DFT-HSE06 predicts that Sr$_3$N$_2$ (space group R$\bar{3}$c) has a theoretical E$_g$^dir of 1.14 eV.
DFT-HSE06 predicts that RaAc$_2$O$_4$ (space group Fd$\bar{3}$m) has a theoretical E$_g$^dir of 3.83 eV, a D$_{calc}$ of 7.74 g cm⁻³ and a formation energy ΔE$_{cp}$ relative to the most competing phases of 3 meV/atom.
r2SCAN+rVV10 gives YSnVS$_5$ (space group P2$_1$) a theoretical E$_g$^dir of 0.46 eV.
DFT-r2SCAN gives AlPO$_4$ (space group P222$_1$) a theoretical E$_g$^dir of 4.45 eV.
DFT-r2SCAN predicts that MnGeSi$_2$N$_5$ (space group P$\bar{1}$) has a theoretical E$_g$^dir of 2.00 eV.
r2SCAN+rVV10 gives HoCCl6 (space group P-1) (remark: 4f levels left out) a theoretical E$_g$^dir of 4.18 eV.
DFT-HSE06 predicts that Sr$_3$(AsO$_4$)$_2$ (space group R$\bar{3}$m) has a theoretical E$_g$^dir of 6.27 eV.
DFT-HSE06 predicts that Ta3N5 (space group Cmcm) has a theoretical E$_g$^dir of 2.49 eV, a D$_{calc}$ of 10.00 g cm⁻³ and a formation energy ΔE$_{cp}$ relative to the most competing phases of -94 meV/atom. As measured, Ta3N5 (Cmcm) has a density of 9.85 g/cm³.
DFT-HSE06 predicts that CrVO(PO$_4$) (space group C2/c) has a theoretical E$_g$^dir of 2.04 eV.
r2SCAN+rVV10 gives CoRhSbAs$_3$ (space group P2$_1$/c) (non-spin-polarized) a theoretical E$_g$^dir of 0.36 eV.
DFT-HSE06 gives CsKAg4Te2Se (space group P4/nmm) a theoretical E$_g$^dir of 1.04 eV and a theoretical energy gap including spin-orbit interaction of 0.82 eV.
DFT-HSE06 gives Cd$_5$TeSe$_4$ (space group Imm2) a theoretical E$_g$^dir of 1.25 eV and a theoretical energy gap including spin-orbit interaction of 1.13 eV. Experimentally, CdSe0.8Te0.2 (alloy, P63mc) has a band gap of 1.56 eV (film, optical absorption).
DFT-HSE06 gives α-Zn$_2$V$_2$O$_7$ (space group C2/c) a theoretical E$_g$^dir of 4.15 eV.
DFT-r2SCAN predicts that SrTaSO$_7$ (space group P$\bar{1}$) has a theoretical E$_g$^dir of 1.37 eV.
DFT-HSE06 predicts that 2H-WSe2 (space group P63/mmc) has a theoretical E$_g$^dir of 1.94 eV. As measured, WSe2 (P63/mmc) has a smallest direct gap of 1.69 eV (0 K, reflectance of the A exciton).
DFT-r2SCAN predicts that Hf$_2$I$_3$Br$_3$ (space group P$\bar{6}$2m) has a theoretical E$_g$^dir of 0.44 eV and a theoretical energy gap including spin-orbit interaction of 0.34 eV.
r2SCAN+rVV10 gives Ta$_2$S$_5$ (space group C2/m) a theoretical E$_g$^dir of 1.00 eV.
DFT-HSE06 gives MgOs$_2$O$_6$ (space group P321) a theoretical E$_g$^dir of 1.20 eV, a D$_{calc}$ of 9.03 g cm⁻³ and a formation energy ΔE$_{cp}$ relative to the most competing phases of 60 meV/atom.
r2SCAN+U gives Ni$_3$TiO$_5$ (space group P$\bar{1}$) a theoretical E$_g$^dir of 1.94 eV.
DFT-r2SCAN predicts that InZrTaN4 (indium zirconium tantalum nitride) (space group #91) has a theoretical E$_g$^dir of 0.88 eV.
r2SCANh predicts that TiRuO$_4$ (space group I4$_1$md) has a theoretical E$_g$^dir of 1.40 eV, a D$_{calc}$ of 5.64 g cm⁻³ and a formation energy ΔE$_{cp}$ relative to the most competing phases of 36 meV/atom.
DFT-r2SCAN gives InWO4 (space group C2/m) a theoretical E$_g$^dir of 1.26 eV.
DFT-r2SCAN predicts that Ba$_3$MoS$_6$ (space group P2$_1$/c) has a theoretical E$_g$^dir of 1.14 eV.
DFT-HSE06 predicts that Bi2SiO5 (space group Cmc21) has a theoretical E$_g$^dir of 4.02 eV.
DFT-r2SCAN predicts that GaHfN2 (space group P2/m) has a theoretical E$_g$^dir of 1.72 eV.
DFT-HSE06 gives BiFeMoSbO7 (space group Cc) a theoretical E$_g$^dir of 1.61 eV.
DFT-HSE06 gives Be$_2$TeSe (space group I$\bar{4}$2d) a theoretical E$_g$^dir of 2.95 eV.
HSEsol predicts that CsW2O2N3 (space group P321) has a theoretical E$_g$^dir of 3.34 eV and a D$_{calc}$ of 6.05 g cm⁻³.
HSEsol predicts that sp-BeP$_2$N$_4$ has a theoretical E$_g$^dir of 5.29 eV, a D$_{calc}$ of 4.09 g cm⁻³ and a formation energy ΔE$_{cp}$ relative to the most competing phases of 193 meV/atom.
r2SCANh gives Be$_{19}$B$_2$C$_9$ (space group P6$_3$mc) a theoretical E$_g$^dir of 2.55 eV, a D$_{calc}$ of 2.47 g cm⁻³ and a formation energy ΔE$_{cp}$ relative to the most competing phases of 38 meV/atom.
DFT-HSE06 predicts that MnCH$_3$PO$_3$·H$_2$O (space group Pnma) has a theoretical E$_g$^dir of 5.20 eV.
DFT-HSE06 gives SrBeO$_2$ (space group I$\bar{4}$2d) a theoretical E$_g$^dir of 6.55 eV.